r2SCAN meta-GGA run on Li5Be2N3 (space group P-1) finished: mean atomic volume = 9 Å³/atom
DFT (PBE) run on Y2Cu6Be11 (space group R-3m) finished: mean atomic volume = 11 Å³/atom
DFT (PBE) run on Fe3Co3Ga2 (space group Pn-3m) finished: mean atomic volume = 12 Å³/atom
r2SCAN meta-GGA run on Lu3Ni3Pb4 (space group I-43d) finished: mean atomic volume = 22 Å³/atom
r2SCAN meta-GGA run on strontium dibromide (SrBr2) (space group Pnma) finished: mean atomic volume = 35 Å³/atom; vs lab value: volume 37.65 Å³/atom (diffraction)
r2SCAN+rVV10 run on Hg3SbF6 (space group P-31m) finished: mean atomic volume = 16 Å³/atom
r2SCAN meta-GGA run on Mn6Au2Sn (space group P4/nmm) finished: mean atomic volume = 16 Å³/atom
r2SCAN+U run on Li4Co3CrO8 (space group R-3m) finished: mean atomic volume = 8 Å³/atom
r2SCAN+rVV10 run on MnCr2Se4 (space group Fd-3m) finished: mean atomic volume = 21 Å³/atom
r2SCAN meta-GGA run on brown phase BaNd2CuO5 finished: mean atomic volume = 15 Å³/atom; vs lab value: volume 14.49 Å³/atom (diffraction)
r2SCAN meta-GGA run on Th2Ru3Ir3B4 (space group Imm2) finished: mean atomic volume = 14 Å³/atom
DFT (PBE) run on antimony sulfide bromide (SbSBr) (space group Pnma) finished: mean atomic volume = 31 Å³/atom; vs lab value: volume 26.01 Å³/atom (diffraction)